Calculated properties

AgIn₃Sb₂Te₂ (No. 115), (001)-plane biaxial strain: +2% by GAM => lowest zone-center optical phonon frequency (negative if imaginary) 29.30 1/cm
CuZr2N (R-3m) by PBEsol (remark: without LO-TO splitting) => top zone-centre optical mode 495 1/cm
Ta₂Pb (No. 63) by HSE06 => lowest zone-center optical phonon frequency (negative if imaginary) 72.63 1/cm
Ti₅Si (No. 155) by SevenNet-0 (machine-learned potential) => heat of formation -0.29 eV per atom
ordered Cs₀.₅Na₀.₅H₂N (No. 6) by rMS-RPBEl => computed minimum direct band gap 2.273 eV
InB₄Sb₅ (No. 44) by PBEsol => B0 84 GPa
Fe₂Ga₂S₅ (No. 164), -1.2% axial strain in the [112̄0] direction by r²SCAN+rVV10 (remark: not the ground state) => lowest zone-center optical phonon frequency (negative if imaginary) -416.9 1/cm
ordered CdS₀.₄Se₀.₄Te₀.₂ (No. 160) by PET-OMat-S+D3(BJ) (machine-learned potential) => lowest zone-center optical phonon frequency (negative if imaginary) 18.28 1/cm, isotropic average of the lattice thermal conductivity tensor at room temperature 2.047 W/m·K, phonon thermal conductivity κph in the plane normal to c at room temperature 2.317 W/m·K, lattice thermal conductivity κL along c at room temperature 1.507 W/m·K, Tr(κL)/3 at room temperature with zero isotopic mass variance 2.074 W/m·K
SrPtP (No. 194) by vdW-DF3-opt2 => heat of formation -1.13 eV per atom
ordered Cs₀.₂₅Rb₀.₂₅Li₀.₅I (No. 44), (100)-plane biaxial strain: +1% by PBEsol => V/N 40.2 Å^3/atom
InAl₂BN₄ (No. 111) by PET-OMAD-S (machine-learned potential) => V/N 10.2 Å^3/atom
ordered Mo₀.₅W₀.₅O₂Cl₂ (No. 6) by r²SCAN+rVV10 (remark: doubtful) => electron effective mass 1.15 m_0
spinel CdV₂O₄ by r²SCAN+rVV10 (remark: not the ground state) => highest spin moment of any atom 1.657 Bohr magnetons [observed: CdV2O4 (I41/amd): ordered moment = 1.19 μB (powder, for V)]
Mo2SSe2Te (P3m1) by r²SCAN+rVV10 (remark: without LO-TO splitting) => top zone-centre optical mode 365 1/cm
PtCuAsS2 (Cmc21) by TASK => electronic density of states near the Fermi level (within about 0.2 eV) 0.050 states/eV per atom
TiIn3 (I4/mmm) by WC => electronic density of states near the Fermi level (within about 0.2 eV) 0.517 states/eV per atom, average Fermi velocity 4.393 10⁵ m/s
AlB4N5 (I-4m2), -2.25% biaxial strain in the (001) plane, other dimensions held by r²SCAN => εs 8.2
ordered AgBTe₁.₅Se₀.₅ (No. 5) by HSE06 (remark: doubtful: the cell and its end members may not have kept one structure) => ΔH_mix relative to AgBSe₂ (I4̄2d) and AgBTe₂ (I4̄2d) 9.468 meV/atom
Mo₃Ag (No. 65) by LDA => lowest zone-center optical phonon frequency (negative if imaginary) 23.76 1/cm
HgBeZn₂S₂Se₂ (No. 3), shear strain of +1.5% between the [001] and [010] directions by PBEsol => lowest zone-center optical phonon frequency (negative if imaginary) 46.89 1/cm
CoNi3Pd2 (P3m1), on the lattice of CoNi3Cu2 by LDA => electronic density of states near the Fermi level (within about 0.2 eV) 1.303 states/eV per atom, spin polarisation of the electronic states near the Fermi level -51.94 %, highest spin moment of any atom 1.564 Bohr magnetons
2H-NbS2 (P63/mmc) by LAK => computed band gap 0.00 eV [observed: band gap = 0 eV (a metal, no gap)]
Nb3Al5As (C2) by r²SCAN+SOC => heat of formation -0.35 eV per atom
ordered In₀.₅Ga₀.₂₅Al₀.₂₅P (No. 25) by PET-MAD-S 1.6 (machine-learned potential) => isotropic average of the lattice thermal conductivity tensor at room temperature 28.40 W/m·K, Tr(κL)/3 at room temperature with zero isotopic mass variance 28.78 W/m·K
Ga₃Al₃P₂Sb₄ (No. 156), +0.75% axial strain in the [112̄0] direction by PET-OMat-S (machine-learned potential) => V/N 27.0 Å^3/atom
Cs₂H₂FCl₃ (No. 42) by PET-MAD-S 1.6+D3(BJ) (machine-learned potential) => V/N 27.1 Å^3/atom
AlIn₃SnO₈ (No. 8) by PBEsol => G_VRH 46.18 GPa, Young's modulus E in the Hill approximation 122.9 GPa, highest zone-center phonon frequency of the computed cell 749.6 1/cm, ΔH_mix relative to In₄SnO₈ (C2/m) and Al₄SnO₈ (C2/m) 9.717 meV/atom, νH 0.331, aggregate compressional wave velocity VP 5.603 km/s
Hf₃SiO₈ (No. 215), at the lattice parameters of Hf₃GeO₈ by SOGGA11 => computed minimum direct band gap 4.533 eV
MgTiCuZn (No. 216), at a pressure of 10 GPa by LDA => computed band gap 0.00 eV
TaNbAu3 (Cmcm) by AM05 (remark: doubtful: it includes the strain energy of another functional's geometry) => heat of formation -0.12 eV per atom
Rh₃CuAl₄ (No. 123) by r²SCAN => lowest zone-center optical phonon frequency (negative if imaginary) 95.85 1/cm
TiP₄ (No. 12) by PBEsol => V/N 16.4 Å^3/atom